Task: estimate the r²SCAN+rVV10 result for TiAsTe (Immm).
Answer: cell volume per atom 20 Å³/atom
Measurements on it find a volume of 20.00 Å³/atom (153 K, diffraction).